Calculated properties

Q: What does r²SCAN give for InGa2PSb2 (I-4m2)?
A: The elastic-constant Debye temperature T_D is 271.8 K.

Task: estimate the r²SCAN result for wurtzite GaSb (P63mc).
Answer: elastic-constant Debye temperature T_D 263.0 K
In experiments on GaSb (zincblende, F-43m), the Debye temperature is 274 K (200 K, calorimetric).

Task: estimate the PET-OMat-S (machine-learned potential) result for GaB3Sb4 (Amm2).
Answer: elastic-constant Debye temperature T_D 345.9 K

Task: estimate the PBE+D3(BJ) result for B2AsSb (P-4m2).
Answer: elastic-constant Debye temperature T_D 555.8 K

Q: What does PBE give for fcc Fe (Fm-3m) (remark: not the ground state)?
A: The elastic-constant Debye temperature T_D is 606.1 K.
When Fe (Im-3m) is measured, the Debye temperature is 460 K (298 K, calorimetric, from heat capacity).

Q: What does PBE give for BaSrZr2O6 (Pmm2)?
A: The elastic-constant Debye temperature T_D is 507.8 K.

Q: What does r²SCAN+rVV10 give for Al3SbAs2 (I-4m2)?
A: The elastic-constant Debye temperature T_D is 358.9 K.

Q: What does SevenNet-l3i5 (machine-learned potential) give for Pd?
A: The elastic-constant Debye temperature T_D is 289.9 K.
Experiment gives it a Debye temperature of 275 K (from elastic constants, elastic constants extrapolated to 0 K).

Task: estimate the r²SCAN result for In2GaAlO6 (P-6m2).
Answer: elastic-constant Debye temperature T_D 565.1 K

Q: What does PET-OMat-S (machine-learned potential) give for Si5C4Ge (Imm2)?
A: The elastic-constant Debye temperature T_D is 849.3 K.

Q: What does PBEsol give for YAlN2 (P4/mmm)?
A: The elastic-constant Debye temperature T_D is 760.1 K.

Q: What does PBEsol give for AgZn (P4/mmm) (initial space group P4/mmm)?
A: The elastic-constant Debye temperature T_D is 215.6 K.
As measured, AgZn (Pm-3m) has a Debye temperature of 217 K (from the low-temperature heat capacity, on a polycrystal).